DFT results

Zn4OS3 [Pmn21] by PBEsol → mean atomic volume 17.1 Å³/atom
Ga<sub>5</sub>AlN<sub>6</sub> [Cmmm] by HSE06 → mean atomic volume 9.1 Å³/atom
GaAl<sub>5</sub>P<sub>5</sub>As [Cm], under 3 GPa by GFN1-xTB (tight binding) → mean atomic volume 20.8 Å³/atom
orthorhombic Sb<sub>2</sub>Se<sub>3</sub> [Pnma] by r2SCAN+D3(BJ) → mean atomic volume 27.7 Å³/atom; vs measured: volume = 27.09 Å³/atom (diffraction)
Rb<sub>2</sub>YScS<sub>4</sub> [P-3m1] by SCAN+rVV10 → mean atomic volume 25.4 Å³/atom
Sr<sub>2</sub>ZnPAs [Cmc2<sub>1</sub>] by HSEsol → mean atomic volume 25.5 Å³/atom
CaZnVO4 [Imma] by SOGGA → mean atomic volume 11.9 Å³/atom
VIr [C2/m] by PBEsol → mean atomic volume 13.4 Å³/atom; vs measured: VIr (P4/mmm): volume = 14.00 Å³/atom (diffraction)
Mg<sub>2</sub>Y<sub>3</sub>Ag [P4/mmm] by PBEsol → mean atomic volume 25.2 Å³/atom
MoPdSe<sub>4</sub> [P2<sub>1</sub>/c] by r2SCAN → mean atomic volume 19.6 Å³/atom
Li<sub>5</sub>CdCu<sub>4</sub> [Cmmm] by PBEsol → mean atomic volume 13.9 Å³/atom
CsKIn<sub>2</sub>O<sub>2</sub> [Cm] by HISS → mean atomic volume 25.8 Å³/atom